HSE06 run on Ce2O2Cl5 (space group Cmmm), -2.25% biaxial strain in the (010) plane, other dimensions held finished: density of states within about 0.2 eV of the Fermi energy = 0.367 states/eV per atom
AM05 run on AgSbSn (space group R-3m, #166) (remark: doubtful) finished: density of states within about 0.2 eV of the Fermi energy = 0.290 states/eV per atom
AM05 run on cubic CaSiO3 perovskite (space group Pm-3m) finished: average volume per atom = 9.2 A^3/atom [experiment: CaSiO3 (P-1): volume = 13.26 Å³/atom (diffraction)]
r2SCAN+D3(BJ) run on MgAl₂SnO₆ (space group P-3m1, #164), at 4.5 GPa finished: average volume per atom = 10.5 A^3/atom
EAM (force field) run on PtPd₂Au (space group P4/mmm, #123) finished: average volume per atom = 15.3 A^3/atom
PBEsol run on ordered Ga₀.₂₅Al₀.₇₅P (space group P-43m, #215) finished: static relative permittivity = 11.1
r2SCAN run on ScTaRu (space group Pmmm, #47) finished: average volume per atom = 17.3 A^3/atom
GW (G0W0@HSE06) run on TiSn3S7Se (space group R3m), -1% uniaxial strain along [0001] finished: theoretical band gap = 1.51 eV